Calculated properties

Formula; Symmetry; Case; Theory; Remark; Average volume per atom [Å³/atom]; experiment
LiBaSH; P4/nmm; -; GGA-PBEsol; -; 20.3; -
Ta3WO6; R3, #146; -; GGA-PBEsol; -; 11.1; -
AlB2-type HfB2; P6/mmm; -; rev-vdW-DF2; -; 9.9; volume 9.90 Å³/atom (diffraction)
TiRh5; Cmmm, #65; -; MACE-MPA-0 (machine-learned potential); -; 14.2; -
Cd2ZnO3; Cc, #9; external pressure of 10 GPa; PET-MAD-S 1.6+D3(BJ) (machine-learned potential); -; 11.2; -
Na2LiSb; F-43m; -; HSE06 hybrid DFT; -; 23.0; -
AlPO4; Cmcm, #63; -; SOGGA11; -; 10.2; AlPO4 (P3121): volume 12.86 Å³/atom (diffraction)
cotunnite HfO2; Pnma, #62; -; MS-B86bl; -; 9.9; HfO2 (P21/c): volume 11.53 Å³/atom (diffraction)
Pd4Ag; R-3m, #166; -; EAM (force field); -; 15.1; -
NaICl2; R-3m, #166; -; PET-OMat-S (machine-learned potential); -; 32.8; -
Hf3S3Se2Te; Cm; -; r²SCAN+D3(BJ); -; 25.0; -
BaSrBi2O2Te3; Cm, #8; -; HSE06 hybrid DFT; -; 29.8; -
K2Na2TiTe4; C222, #21; under biaxial strain of -2% in the (100) plane; HISS; -; 40.8; -
YBS3; C2/m, #12; -; r²SCAN+D3(BJ)-ATM; -; 18.0; -
HfCl4; I-42m, #121; -; rVV10; -; 30.1; HfCl4 (P2/c): volume 27.35 Å³/atom (diffraction)
Ru2Co; C2/c; -; HSE06 hybrid DFT; doubtful: the cell isn't fully relaxed; 12.9; -
SnGe3O4; P1; +2.25% biaxial strain in the (001) plane; rVV10; -; 18.0; -
TiAu4; I4/m, #87; under biaxial strain of +1.6% in the (110) plane; r²SCAN+D3(BJ)-ATM; -; 17.0; -
NaCuHgSnSe4; I-4, #82; under biaxial strain of -1.2% in the (110) plane; GGA-PBEsol; -; 26.6; -
CaCd5P4; P-3m1, #164; -; r2SCAN meta-GGA; -; 21.9; -
MgHf3O4; Pm-3m; -; WC; -; 11.4; -
PtCuAl2; I4/mmm, #139; -; rVV10; -; 14.3; -
GaAl2PAs2; I-4m2; -; PET-MAD-S 1.6 (machine-learned potential); -; 22.1; -
InGa2N3; I-4m2, #119; -; PET-OMat-S (machine-learned potential); -; 13.1; -